Simulation summary

Within r2SCAN+rVV10, a (001) slab of BiN₂F₃ [No. 11] (N termination above N, from the bulk band edges) is found to have a VBM depth below vacuum of 7.88 eV.
Within r2SCAN with HSE06 band edges, F_O in tetragonal strontium stannate [No. 140] (at (0, 0, 0.25) on Wyckoff site 4a, growth optimized to form this defect) is found to have a formation energy with the Fermi level at midgap of -0.40 eV.
The (100) surface of PdAsSe [P213] (ending in AsSe over Pd) was studied in DFT (r2SCAN), where its mean tensile surface stress (τ_11 + τ_22)/2 equals 2.1 N/m.
Within DFT (r2SCAN), dilute B_Si in lanthanum iron silicide LaFe₉Si₄ [No. 140] (remark: with a chemical potential of -0.76 eV for the replaced atom) is found to have a solution energy relative to the elemental solute of 1.01 eV.
A (110) slab of A15 AuTi₃ (Ti termination above Ti and Ti and, on the other side, Au termination above Ti) was studied in DFT (r2SCAN), where its average surface formation energy equals 2.33 J m⁻² and its average tensile surface stress (τ_11 + τ_22)/2 equals 1.9 N/m.
Within r2SCAN with HSE06 band edges, Hᵢ in CdCu₂GeSe₃S [No. 8] (in the growth regime where the defect forms most readily) (remark: further charges may be stable) is found to have a formation energy with the Fermi level at midgap of 1.48 eV.
A (100) slab of Sc₂RuIn intermetallic [No. 123] (half a layer of Sc termination above RuIn) was studied in DFT (r2SCAN), where its mean tensile surface stress (τ_11 + τ_22)/2 equals 1.3 N/m.
A (010) slab of KH₃S₂O₈ [No. 14] (O termination above half a layer of S₂O₄, H, H, O and HO, from the bulk band edges) was studied in hybrid DFT (HSE06), where its conduction band minimum below the vacuum level equals 1.90 eV.
Within r2SCAN+rVV10 with HSE06 band edges, Tlᵢ in Tl₂SiS₃ [No. 2] is found to have a no. of unpaired e⁻ (charge +1) of 0.00 and a no. of unpaired e⁻ (charge 0) of 1.
Pb_Si in α-quartz silica [No. 154] was studied in r2SCAN with HSE06 band edges, where its E(1+/0) - E_VBM equals 1.22 eV, its E_CBM - E(1+/0) equals 6.56 eV, its E(0/1-) - E_VBM equals 4.62 eV, its E_CBM - E(0/1-) equals 3.16 eV, its E(1-/2-) - E_VBM equals 5.20 eV and its E_CBM - E(1-/2-) equals 2.58 eV.
A (010) slab of Y₂CuZn₂ intermetallic [No. 12] (Y₂CuZn₂ termination above Y₂CuZn₂) was studied in DFT (r2SCAN), where its mean tensile surface stress (τ_11 + τ_22)/2 equals 0.6 N/m.
A (201) slab of olivine-type Mg₂SiS₄ (S termination above half a layer of Mg, MgS and S, from the bulk band edges) was studied in hybrid DFT (HSE06), where its conduction band minimum below the vacuum level equals 2.85 eV.
Mg_Cu in ZnCu₂SiSe₂S₂ [No. 5] was studied in hybrid DFT (HSE06), where its E(1+/0) - E_VBM equals 2.03 eV and its E_CBM - E(1+/0) equals 0.03 eV.
Within DFT (r2SCAN), the (201) surface of BaAuGa [P213] (ending in Au over Au and BaGa) is found to have a mean tensile surface stress (τ_11 + τ_22)/2 of 0.0 N/m.
Within r2SCAN+rVV10, TaNS [No. 166] is found to have a calculated band-gap energy of 1.03 eV.
A dilute Mn impurity in ScNiSn intermetallic [No. 189] was studied in DFT (r2SCAN) (remark: it replaces Sc; with a chemical potential of -1.41 eV for the replaced atom), where its solution energy relative to the elemental solute equals 0.36 eV.
Within DFT (r2SCAN), a (010) slab of gadolinium pyrogermanate (Gd₂Ge₂O₇) [No. 12] (Gd termination above 2 O) is found to have a site-projected magnetic moment of the outermost Gd atoms of 6.79 μB.
Within DD-RSH-CAM, V_O in yttrium carbonate (Y₂(CO₃)₃) [No. 199] is found to have an E(2+/1+) - E_VBM of 4.53 eV, an E_CBM - E(2+/1+) of 5.92 eV, an E(1+/0) - E_VBM of 5.23 eV, an E_CBM - E(1+/0) of 5.23 eV, an E(0/1-) - E_VBM of 8.80 eV and an E_CBM - E(0/1-) of 1.66 eV.
F_S in thallium bismuth sulfide (TlBiS₂) [No. 166] (in the growth regime where the defect forms most readily) was studied in r2SCAN+rVV10 with HSE06 band edges, where its formation energy at the VBM for charge state +1 equals -0.09 eV, its formation energy at the VBM for charge state 0 equals 0.74 eV and its formation energy at the VBM for charge state -1 equals 1.86 eV.
Within r2SCAN with HSE06 band edges, Mg_As in Mg₂AsN₃ [No. 36] (in equilibrium with the host's decomposition products) is found to have a formation energy with the Fermi level at midgap of 3.87 eV.
A dilute Ag impurity in gallium titanium oxide Ga₂Ti₇O₆ [No. 12] was studied in DFT (r2SCAN) (remark: it replaces Ga), where its dissolution enthalpy under solute-saturated conditions equals 1.07 eV and its solute misfit volume equals 3.3 Å³ per solute atom.
Within DFT (r2SCAN), the (101) surface of GaAlN2 [I-42d] (ending in half a plane of N over Ga) is found to have a mean tensile surface stress (τ_11 + τ_22)/2 of -0.2 N/m.
Within DFT (r2SCAN), the (103) surface of CaLaSn [I4/mmm] (ending in half a plane of Ca over La) is found to have a mean tensile surface stress (τ_11 + τ_22)/2 of 0.5 N/m.
Within hybrid DFT (HSE06), the Hᵢ-Mg_B complex in cubic boron nitride is found to have a net magnetic moment of the defect with charge +1 of 1 μB, a net magnetic moment of the defect with charge 0 of 0 μB and a net magnetic moment of the defect with charge -2 of 0 μB.
Within hybrid DFT (HSE06), V_Ca in Ca₂Ge₃O₈ [No. 12] is found to have an E(3+/2+) - E_VBM of 0.08 eV, an E_CBM - E(3+/2+) of 4.98 eV, an E(2+/1+) - E_VBM of 1.43 eV, an E_CBM - E(2+/1+) of 3.63 eV, an E(1-/2-) - E_VBM of 1.55 eV and an E_CBM - E(1-/2-) of 3.51 eV.
A (001) slab of tin dioxide (SnO₂) [No. 60] (O termination above Sn, O, O, Sn, O, O and Sn, from the bulk band edges) was studied in DFT (r2SCAN), where its VBM depth below vacuum equals 8.17 eV. In experiments on SnO2 (rutile, P42/mnm), the ionisation energy is 8.5 eV.
Within r2SCAN+rVV10 with HSE06 band edges, Mo_Te in 2H-molybdenum ditelluride is found to have an E(1+/0) - E_VBM of 0.51 eV, an E_CBM - E(1+/0) of 0.68 eV, an E(0/1-) - E_VBM of 0.66 eV and an E_CBM - E(0/1-) of 0.53 eV.
Within hybrid DFT (HSE06), a random alloy of Sr6YMn0.75Sc0.25(BO3)6 [P-1] is found to have a calculated band-gap energy of 3.02 eV.
A (110) slab of ordered In₀.₅GaAl₀.₅O₃ [No. 15] (O termination above In, from the bulk band edges) was studied in hybrid DFT (HSE06), where its conduction band minimum below the vacuum level equals 4.05 eV.
Germanium interstitial migration in orthorhombic yttrium fluoride [No. 62] (net charge +4) was studied in DFT (r2SCAN), where its energy barrier for migration along [0 1 0] equals 1.97 eV and its three-dimensional diffusion barrier (upper limit) equals 2.41 eV.
Within DFT (r2SCAN), the (22-1) surface of YAg(CO3)2 [C2/c] (ending in O over O and 2 O, from the bulk band edges) is found to have a VBM depth below vacuum of 6.70 eV.
Within r2SCAN+U, the (110) surface of CaMnP2O7 [P-1] (ending in 2 O over Mn) is found to have a γ_surf of 0.44 J m⁻².